DFT results

* La2Ni2Al [Immm, no. 71]: HSE06 (remark: without LO-TO splitting) maximum zone-center phonon frequency (no LO-TO splitting) 262 cm⁻¹
* Cd3Sn [P4/mmm, no. 123], lattice fixed to that of In3Sn: r²SCAN calculated bandgap 0.00 eV
* Ta2ZrV2N5 [P3m1]: AM05 density of states within about 0.2 eV of the Fermi energy 0.251 states/eV per atom
* Sr6Se3TeS2 [C2/m, no. 12]: r2SCAN0 calculated smallest valence-to-conduction band gap at the same k-point 3.877 eV
* Sc2GaN3 [Pmmn, no. 59]: PET-OMAD-S (machine-learned potential) heat of formation -1.44 eV per atom
* Heusler TiCu2Al, [110] axis strained uniaxially by -3%: vdW-DF2 V/N 14.4 A^3/atom [measured: unstrained TiCu2Al (Fm-3m): volume = 13.66 Å³/atom (diffraction)]
* Rb2CrF5 [P4/mmm, no. 123], +4.5% biaxial strain parallel to (001): r²SCAN V/N 20.3 A^3/atom [measured: unstrained Rb2CrF5 (Pnma): volume = 16.11 Å³/atom (diffraction)]
* Li2Ga2S3Se [C2]: r²SCAN calculated bandgap 3.35 eV
* NaLaScNbO6 [R3, no. 146]: r²SCAN theoretical density 4.858 g/cm^3, mean NN distance 2.073 Å, a-axis length 5.501 Å, lattice parameter c 15.48 Å, mean La–neighbor distance (6 nearest neighbors) 2.437 Å, mean Sc–neighbor distance (6 nearest neighbors) 2.127 Å
* Mn2Ge [P63/mmc, no. 194], +1% biaxial strain parallel to (0001): SevenNet-0 (machine-learned potential) total energy per atom referenced to zero strain 1.893 meV/atom, average of the two in-plane principal stresses (tension taken as positive) 2.295 GPa
* Au2Ge2BiSb [Pm, no. 6], [001] axis strained uniaxially by +1%: GGA-PBEsol density of states within about 0.2 eV of the Fermi energy 0.444 states/eV per atom
* CsK2P [Fm-3m]: HSEsol calculated smallest valence-to-conduction band gap at the same k-point 1.813 eV
* BaZrN2 [P4/nmm]: GGA-PBEsol V/N 17.8 A^3/atom
* Ba3P2O2Se6 [P-3m1, no. 164], +1.5% biaxial strain parallel to (0001): PET-OMat-S (machine-learned potential) total energy per atom referenced to zero strain 1.617 meV/atom, average of the two in-plane principal stresses (tension taken as positive) 0.577 GPa
* Ca2HgSi [Fm-3m, no. 225]: MACE-MPA-0 (machine-learned potential) V/N 25.0 A^3/atom
* CsSiH2 [C2, no. 5]: mBEEF electron band mass 0.55 m0
* B20 RuGe [P213, no. 198], ε = +2% along [111], all other strain components zero: HSE06 (remark: doubtful) calculated smallest valence-to-conduction band gap at the same k-point 0.648 eV [measured: unstrained RuGe (B20 cubic, P213): band gap = 0.15 eV (ceramic, electrical resistivity)]
* Zr2MgAl [Cmmm, no. 65], lattice fixed to that of Zr2ZnAl: HSE06 (remark: doubtful) average electron speed at the Fermi level 3.939 10⁵ m/s
* ordered Mg0.5Hg0.5SiAs2 [I-4, no. 82]: r²SCAN bulk modulus B0 67 GPa
* WPt5 [P-62m], at 3 GPa: CHGNet 0.3.0 (machine-learned potential) (remark: without LO-TO splitting) maximum zone-center phonon frequency (no LO-TO splitting) 146 cm⁻¹
* silicon carbide [Imm2, no. 44], +0.75% biaxial strain parallel to (010): CHGNet 0.3.0 (machine-learned potential) V/N 11.0 A^3/atom [measured: unstrained SiC (R3m): volume = 10.36 Å³/atom (diffraction)]
* CsTlLi2Sn2S4 [Cm, no. 8]: GGA-PBEsol isotropic aggregate VS 1.199 km/s, θD from elastic constants 135.0 K
* AuAg4In [Pm, no. 6]: GGA-PBEsol V/N 17.4 A^3/atom
* LuOsSi3 [I4mm, no. 107]: HSEsol+SOC calculated bandgap 0.00 eV